DFT results

YGe3 in Cmcm, at 2 GPa | r2SCAN meta-GGA | atomic volume: 20.2 Å³/atom
Cr4 V3 in #148, uniaxially strained by -0.5% along [0001] | r2SCAN meta-GGA | lattice parameter a: 10.81 angstrom | c lattice constant: 4.970 angstrom | calculated density: 7.151 g/cm^3 | mean nearest-neighbor separation: 2.480 angstrom | shortest Cr–X distance (X in the first shell): 2.478 angstrom | maximum distance from Cr to its first-shell neighbors: 2.525 angstrom
Ge3 Ni1 Y2 in #191 | r2SCAN meta-GGA | lattice parameter a: 8.155 angstrom | c lattice constant: 4.080 angstrom | calculated density: 6.423 g/cm^3 | mean nearest-neighbor separation: 2.541 angstrom | shortest Y–X distance (X in the first shell): 3.080 angstrom | maximum distance from Y to its first-shell neighbors: 3.188 angstrom
Ba1 Ni1 O5 Pd1 Y1 in #99, under an applied pressure of 5 GPa | SOGGA | near-Fermi-level density of states (DOS, window half-width ≈ 0.2 eV): 0.261 states/eV per atom
C1 Hf1 N3 Ti3 in #123, uniaxial [110] strain of +4.5%, laterally clamped | r2SCAN meta-GGA | near-Fermi-level density of states (DOS, window half-width ≈ 0.2 eV): 0.404 states/eV per atom | ΔE vs. the undeformed cell: 32.52 meV per atom | uniaxial stress (+ tensile, − compressive): 21.22 GPa
Ge1 Mg1 O3 in #146, (0001) biaxial strain, ε = -1.2% | GGA-PBEsol | m$_{e}$*: 0.32 m₀
Cd2 Se5 Sn4 Te1 in #156 | r2SCAN meta-GGA | near-Fermi-level density of states (DOS, window half-width ≈ 0.4 eV): 0.072 states/eV per atom
Fe1 O1 Sn2 Ti5 in #8 | SevenNet-0 (machine-learned potential) (remark: without LO-TO splitting) | highest phonon wavenumber at q = 0 (without LO–TO splitting): 374 cm^-1
C3 Ge5 Pb1 Si7 in #160 | r2SCAN meta-GGA | ΔE$_{f}$: 0.38 eV atom⁻¹
Pt1 Se6 Sn1 Ti1 in #162 | MS-PBEl | near-Fermi-level density of states (DOS, window half-width ≈ 0.4 eV): 0.219 states/eV per atom
Ta3Co4Ge2Si2 in Immm, on the lattice of Zr3Co4Ge2Si2 | r2SCAN meta-GGA | near-Fermi-level density of states (DOS, window half-width ≈ 0.4 eV): 0.540 states/eV per atom | G$_{H}$: 93.06 GPa | VRH-averaged elastic modulus E: 231.8 GPa | Poisson's ratio (Voigt–Reuss–Hill average): 0.246 | longitudinal sound velocity v$_{l}$ (polycrystalline): 5.167 km s⁻¹ | polycrystalline transverse sound velocity: 3.000 km s⁻¹
C$_{8}$H$_{6}$O$_{4}$ in #2, under an applied pressure of 2 GPa | r2SCAN+D3(BJ) | atomic volume: 8.4 Å³/atom [experimental value: C8H6O4 (P-1) at ambient pressure: volume = 9.85 Å³/atom (298 K, diffraction)]
C2 Si1 Zr1 in #186 | WC | atomic volume: 13.3 Å³/atom
Ba4 Bi2 S1 in #139, under an applied pressure of 1.5 GPa | GGA-PBEsol (remark: doubtful: two programs disagree under PBEsol) | m$_{e}$*: 0.34 m₀
Co1 Fe4 Nb1 in #216 | HSE06 hybrid DFT | net magnetic moment μ: 1.93 μB per atom
Sc4NiAu2Ga in R-3m | AM05 (remark: doubtful: it includes the strain energy of another functional's geometry) | ΔE$_{f}$: -0.66 eV atom⁻¹